DFT results

La2BiAlO6 (space group P4/mmm, #123) was studied in MACE-MPA-0 (machine-learned potential), where its volume per atom equals 14 Å³/atom.

HfZr3O8 (space group P-42m) (+1% biaxial strain in the (001) plane) was studied in PBEsol, where its lowest optical-branch frequency at the BZ center (negative for an imaginary mode) equals 81.14 cm-1, its mean electronic dielectric constant ε_∞ equals 5.498, its long-wavelength index of refraction (isotropic average) equals 2.345 and its birefringence n_∥ − n_⊥ relative to the optic axis equals -0.143.

Within PBE, an atomically thin sheet of TiSnS2Se2 is found to have an electronic density of states near the Fermi level (within about 0.2 eV) of 0.185 states/eV per atom.

Within PBE, wurtzite magnesium oxide (space group P63mc, #186) is found to have a calculated energy gap of 3.4 eV. Experimentally, MgO (Fm-3m) has a band gap of 7.8 eV.

FeMnCdPb (space group P4mm, #99) (under 4.5 GPa pressure) was studied in PBEsol, where its magnetic moment per atom equals 1.4 μB/atom.

Within AM05, cobalt disilicide (space group Fm-3m, #225) (same cell size and shape as RuSi2) is found to have a magnetic moment per atom of 0.0 μB/atom.

Within PBE, w-boron nitride (under 4 GPa pressure) is found to have an ε_s of 7. In the lab, BN (phase not stated) at ambient pressure shows a static permittivity of 4.2 (ceramic, at 60 Hz).

Within PBEsol, strontium zinc oxide (space group Pnma, #62) (remark: doubtful: this method may have relaxed the cell to another structure than the given one) is found to have a conduction-band effective mass of 0.30 m₀.